First-principles data

Q: What does r2SCAN+U+rVV10 give for Tl$_2$La$_2$Ti$_3$O$_{10}$ (#139)?
A: The calculated E$_g$^dir is 2.73 eV.

Task: estimate the HSE06 hybrid DFT result for FeGaAlSe$_4$ (#82).
Answer: calculated E$_g$^dir 2.41 eV and calculated SOC-corrected band gap 2.39 eV

Task: estimate the HSE06 hybrid DFT result for Ca$_3$YF$_9$ (#221).
Answer: calculated E$_g$^dir 7.41 eV

Q: What does HSE06 hybrid DFT give for Mg$_3$TeO$_6$ (#146)?
A: The calculated E$_g$^dir is 5.15 eV.

Task: estimate the HSE06 hybrid DFT result for ordered Ga$_{0.5}$Al$_{1.5}$O$_3$ (#8).
Answer: calculated E$_g$^dir 5.90 eV, calculated SOC-corrected band gap 5.72 eV, crystal density 4.27 g/cm^3 and E$_{hull}$ (compound itself excluded from the hull) 16 meV per atom
In the lab, Ga0.5Al1.5O3 (alloy, R-3c) shows a band gap of 7.88 eV (film, XPS energy-loss onset).

Q: What does HSE06 hybrid DFT give for CdGeO$_3$ ilmenite?
A: The calculated E$_g$^dir is 3.52 eV and the calculated SOC-corrected band gap is 3.36 eV.

Task: estimate the HSE06 hybrid DFT result for GaZrS$_3$Br (#148).
Answer: calculated E$_g$^dir 1.63 eV

Q: What does HSE06 hybrid DFT give for HgSi$_2$O$_4$ (#74)?
A: The calculated E$_g$^dir is 3.56 eV, the calculated SOC-corrected band gap is 3.28 eV, the crystal density is 4.65 g/cm^3 and the E$_{hull}$ (compound itself excluded from the hull) is 55 meV per atom.

Task: estimate the HSE06 hybrid DFT result for CuAlGe$_2$N$_4$ (#7).
Answer: calculated E$_g$^dir 2.47 eV and calculated SOC-corrected band gap 2.46 eV

Q: What does HSE06 hybrid DFT give for Sr3V2O8 (R-3m)?
A: The calculated E$_g$^dir is 5.47 eV and the calculated SOC-corrected band gap is 5.29 eV.
Measurements on it find a band gap of 3.45 eV (powder, 295 K, UV-visible diffuse reflectance) and an optical gap of 3.85 eV (rhombohedral, fundamental absorption boundary, optical absorption).

Q: What does r2SCAN meta-GGA give for Ti2RuIr2Ge2 (I-42d)?
A: The calculated E$_g$^dir is 0.52 eV.

Q: What does r2SCANh give for MgHf(BO$_3$)$_2$ (#148)?
A: The calculated E$_g$^dir is 6.65 eV, the crystal density is 5.46 g/cm^3 and the E$_{hull}$ (compound itself excluded from the hull) is 6 meV per atom.

Task: estimate the HSE06 hybrid DFT result for BiSiAsO5 (P-1).
Answer: calculated E$_g$^dir 4.86 eV and calculated SOC-corrected band gap 4.50 eV

Task: estimate the HSE06 hybrid DFT result for ZnGeN$_2$ (#189).
Answer: calculated E$_g$^dir 2.82 eV
Experiment gives ZnGeN2 (Pna21) a band gap of 3.4 eV (vapor-liquid-solid grown, photoluminescence).

Q: What does HSE06 hybrid DFT give for Y3Sc2Al3O12 (Ia-3d)?
A: The calculated E$_g$^dir is 6.11 eV.
Measurements on it find a band gap of 6.0 eV (garnet, 298 K).

Q: What does HSE06 hybrid DFT give for CsCuZrS$_3$ (#63)?
A: The calculated E$_g$^dir is 1.52 eV and the calculated SOC-corrected band gap is 1.52 eV.
Experiment gives it a band gap of 1.42 eV (diffuse reflectance).